DFT results

Task: estimate the mBJ result for Y2LiNaSe4 (Cm, #8) (at the lattice parameters of NaLiY2S4).
Answer: effective mass of electrons 0.45 m₀

Q: What does PW91 give for an ultrathin sheet of MoNbS3Se (+1% in-plane biaxial strain)?
A: The computed bandgap energy is 0.00 eV.

Task: estimate the RPBE result for WVHfC2 (R3m, #160) (remark: doubtful: it includes the strain energy of another functional's geometry).
Answer: ΔHf -0.42 eV per atom

Task: estimate the PBE+D3(BJ) result for ordered NbS1.75Se0.25 (Cm, #8).
Answer: ΔHf -1.12 eV per atom

Q: What does PBE give for ZrNbO4 (R-3m) (-2.25% uniaxial strain along [11-20])?
A: The volume per atom is 10.8 Å^3/atom.

Q: What does LDA give for wurtzite carborundum (from an initial WZ structure)?
A: The computed bandgap energy is 2.19 eV.
In experiments on it, the band gap is 3.2 eV (2H).

Q: What does HSE03 give for Zr2PbSrO6 (I-42m, #121) (-1.5% biaxial strain parallel to (001))?
A: The computed Eg (direct) is 4.353 eV.

Task: estimate the GFN1-xTB (tight binding) result for Pb7SSe3Te3 (Cm, #8).
Answer: lowest zone-center optical phonon frequency (negative if imaginary) -157.6 cm-1

Q: What does PBEsol give for ordered W0.5Mo0.5N (P3m1, #156)?
A: The volume per atom is 9.9 Å^3/atom.

Task: estimate the revPBE result for Ga3AsSb2 (Imm2, #44) (+3.6% [010]/[001] shear strain) (remark: doubtful: the gap is so narrow that the bands may be crossed or inverted).
Answer: computed Eg (direct) 0.074 eV

Task: estimate the PBEsol result for Ni3Rh4Fe7 (Pm, #6).
Answer: volume per atom 11.8 Å^3/atom

Task: estimate the LDA result for NbCrS4 (Cmmm, #65).
Answer: ΔHf -0.94 eV per atom

Task: estimate the MACE-MPA-0+D3(BJ) (machine-learned potential) result for zirconium silicon sulfide (P4/nmm, #129).
Answer: K0 161 GPa
As measured, it has a bulk modulus of 141 GPa (tetragonal PbFCl-type, high-pressure synchrotron XRD).

Task: estimate the PBEsol result for Sn2CuAu2Pd3 (Pmm2, #25).
Answer: DOS near EF (about ±0.2 eV) 0.377 states/eV per atom

Task: estimate the PBEsol result for an ultrathin sheet of MoSeTe.
Answer: computed Eg (direct) 1.407 eV

Q: What does r²SCAN+rVV10 give for ordered W5Ge0.5Si2.5 (Fmm2, #42) (uniaxial [010] strain of +1.2%)?
A: The DOS near EF (about ±0.4 eV) is 0.521 states/eV per atom.

Q: What does vdW-DF-cx give for Ga3Ru (P42/mnm, #136)?
A: The volume per atom is 17.8 Å^3/atom.
Experimentally, Ga3Ru (P42/mnm) has a volume of 17.56 Å³/atom (diffraction).

Task: estimate the r2SCAN result for LiRbSO (P3m1, #156).
Answer: harmonic average of the effective mass of holes over crystal directions 2.794 m₀

Q: What does PBEsol give for beta-trilithium vanadate?
A: The lattice parameter a is 6.294 Å, the b lattice parameter is 5.423 Å, the length of lattice vector c is 4.922 Å, the volumetric mass density is 2.683 g/cm^3 and the mean distance to the closest neighbouring atom is 1.805 Å.
Measurements on it find a = 6.326, b = 5.446, c = 4.947 Å (diffraction, on the paper's own axes).

Q: What does PBE give for hexagonal CoMnGe (P63/mmc, #194)?
A: The DOS near EF (about ±0.2 eV) is 0.767 states/eV per atom, the spin polarization around the Fermi energy is -10.62 % and the highest spin moment of any atom is 2.713 μ_B.
Experiment gives it an ordered moment of 2.4 μB (hexagonal Ni2In-type, for Mn, NMR).

Q: What does SevenNet-l3i5 (machine-learned potential) give for lanthanum aluminum oxide (P63/mmc, #194)?
A: The ΔE (vs. I4/mcm phase) is 216.4 meV atom⁻¹.

Q: What does r2SCAN give for Cd6SeSTe4 (P3) (+2.4% uniaxial strain along [1-100])?
A: The effective mass of electrons is 0.10 m₀.

Q: What does HSE06@PBE give for ordered AlSe0.5S0.5 (R3m, #160)?
A: The computed bandgap energy is 1.99 eV.

Task: estimate the PBE result for an ultrathin sheet of ZrWS4 (+0.5% in-plane uniaxial strain perpendicular to the shortest lattice vector).
Answer: transverse in-plane strain ε_trans -0.130 %

Task: estimate the PBE+D3 result for Ag2SrSi2 (I4/mmm, #139) (+3% biaxial strain parallel to (001)) (remark: doubtful).
Answer: E(ε) − E(0) 11.33 meV atom⁻¹

Q: What does optB88-vdW give for trinickel silicide (Pm-3m, #221)?
A: The DOS near EF (about ±0.2 eV) is 0.575 states/eV per atom and the Fermi velocity averaged over the Fermi surface is 1.451 10⁵ m/s.

Task: estimate the HSE06 result for ordered Ge2.5Sn0.5N4 (Pm, #6) (biaxially strained by +1% in the (100) plane, cell otherwise fixed).
Answer: computed bandgap energy 2.53 eV

Task: estimate the SCAN result for NbHf2TiO8 (P2, #3) (remark: doubtful: it includes the strain energy of another functional's geometry).
Answer: ΔHf -3.47 eV per atom

Q: What does MS2 give for SnCuBaTe4 (I-4, #82)?
A: The DOS near EF (about ±0.2 eV) is 0.554 states/eV per atom.

Task: estimate the SevenNet-0 (machine-learned potential) result for InBN2 (P3m1).
Answer: ΔHf 0.12 eV per atom

Task: estimate the HSE06@PBE result for Hg2B2O5 (P-1, #2) (at the lattice parameters of Cd2B2O5).
Answer: computed Eg (direct) 3.629 eV

Q: What does PET-OMat-S (machine-learned potential) give for Ge3Hf3N8 (Pm) (remark: without LO-TO splitting)?
A: The highest-frequency Γ mode without LO–TO splitting is 878 cm-1.